DFT results

* hcp Cu, +4.5% biaxial strain in the (0001) plane, other dimensions held: WC electronic density of states near the Fermi level (within about 0.2 eV) 0.339 states/eV per atom, mean carrier speed at the Fermi energy 9.383 10⁵ m/s
* TaVCo2 (P21/m): r²SCAN density 11.21 g/cm^3, mean nearest-neighbour (NN) spacing 2.416 angstrom, a 4.839 angstrom, unit-cell parameter b 3.848 angstrom, unit-cell parameter c 5.847 angstrom, lattice angle β of the conventional cell 107.9 degrees
* Pt3HgIn2 (P4/mmm), +1.5% biaxial strain in the (001) plane: BEEF-vdW (remark: doubtful: it relaxed to a cell whose proportions differ from the given one's by over 8%) electronic density of states near the Fermi level (within about 0.2 eV) 0.433 states/eV per atom, energy difference ΔE with respect to the unstrained lattice 0.763 meV atom⁻¹, average in-plane stress (tensile positive) -0.372 GPa
* CrSCl (Pmmn), -1% biaxial strain in the (001) plane: HSE06 (remark: doubtful) calculated E_gap 1.75 eV
* Rb4RuO4 (C2/m): PBEsol (remark: doubtful: the gap is so narrow that the bands may be inverted) average electron effective mass 3.68 m_0
* BaAg2ZnSn (Imm2): PBEsol (remark: without LO-TO splitting) highest phonon wavenumber at q = 0 (without LO–TO splitting) 168 cm-1
* Sb2Te3 (I41md), on the lattice of In2Te3: M06-SX calculated Eg^dir 0.771 eV
* Cu2BiMnSe4 (I-42m): r²SCAN magnetic moment 0.50 μB/atom
* hexagonal Gd2O3, -1.6% biaxial strain in the (11-20) plane: PBEsol magnetic moment 2.80 μB/atom
* CaTcF6 (R-3): PBEsol density 2.908 g/cm^3, mean nearest-neighbour (NN) spacing 1.965 angstrom, a 5.882 angstrom, unit-cell parameter c 14.41 angstrom, minimum pair distance r_min around Tc sites 1.926 angstrom
* Mg2Y3Sn (P-3m1), +2.4% biaxial strain in the (0001) plane: rSCAN electronic density of states near the Fermi level (within about 0.2 eV) 0.630 states/eV per atom
* Ta5WMn4 (P4/mmm), at 3 GPa: PET-OMat-S (machine-learned potential) atomic volume 14.8 A^3/atom
* SnReF6 (R-3), on the lattice of PbReF6: PBEsol average electron effective mass 1.89 m_0
* HfPt2S2Se4 (P3m1), at 1.5 GPa: HSE06+D3 calculated E_gap 0.38 eV
* BaSrTi2O6 (P4/mmm), +1.6% biaxial strain in the (001) plane: r²SCAN a 4.019 angstrom, unit-cell parameter c 7.830 angstrom, density 5.470 g/cm^3, mean nearest-neighbour (NN) spacing 2.141 angstrom, shortest center-to-vertex distance in the Ba coordination polyhedron 2.842 angstrom, longest Ba–X distance (X = first-shell neighbor) 2.848 angstrom
* V5MoC4 (P4/m): PBEsol atomic volume 9.4 A^3/atom
* ZrSnPt2Se8 (P1): HSE06 calculated E_gap 1.09 eV
* TaNb2W4Ti (R-3m): r²SCAN enthalpy of formation -0.04 eV per atom
* Ca2RuTaO6 (C2/m): MACE-MPA-0 (machine-learned potential) polycrystalline shear modulus in the Voigt-Reuss-Hill approximation 56.64 GPa, VRH-averaged elastic modulus E 152.9 GPa, Poisson's ratio (Voigt–Reuss–Hill average) 0.350, vL (polycrystal) 6.291 km s⁻¹, polycrystalline transverse sound velocity 3.022 km s⁻¹, elastic Debye temperature θD 438.6 K
* Na8SF6 (R-3): SCAN calculated E_gap 3.43 eV
* CrPt9Ag2 (P4/mmm), spins ferromagnetic: PBEsol electronic density of states near the Fermi level (within about 0.4 eV) 1.044 states/eV per atom, electron spin polarization in an energy window around EF 17.27 %, maximum site-projected spin moment 2.389 Bohr magnetons
* Ti10SeS7 (P1), on the lattice of Pt10SeS7: PBEsol electronic density of states near the Fermi level (within about 0.4 eV) 0.931 states/eV per atom
* LiCd2GaS4 (I-4), +3% biaxial strain in the (001) plane: CHGNet 0.3.0 (machine-learned potential) energy difference ΔE with respect to the unstrained lattice 3.626 meV atom⁻¹, average in-plane stress (tensile positive) 0.814 GPa
* La4Al3InO12 (P-1): MACE-MPA-0 (machine-learned potential) enthalpy of formation -3.23 eV per atom
* Y6IrO12 (R-3), +1.5% uniaxial strain along [0001]: optPBE-vdW maximum site-projected spin moment 1.566 Bohr magnetons
* HfGeO4 (Cmmm), -3.6% biaxial strain in the (100) plane: rev-vdW-DF2 atomic volume 10.6 A^3/atom [experiment: unstrained HfGeO4 (I41/a): volume 10.34 Å³/atom (diffraction)]
* C12H4Cl4S4 (P21/c), at 2 GPa: r2SCAN+D3(BJ)-ATM harmonic average of the effective mass of holes over crystal directions 4.588 m_0
* InBi (P21/m): r²SCAN calculated E_gap 0.00 eV
* Sc5Ag4Zn (P4/mmm): HSE06 electronic density of states near the Fermi level (within about 0.2 eV) 0.591 states/eV per atom
* Hf3Ta4TiSi4 (Amm2): r²SCAN calculated E_gap 0.00 eV
* Ti3TaC3 (Cmcm): HISS calculated E_gap 0.00 eV
* Sr2HfPbO6 (R3): PBEsol enthalpy of formation -2.60 eV per atom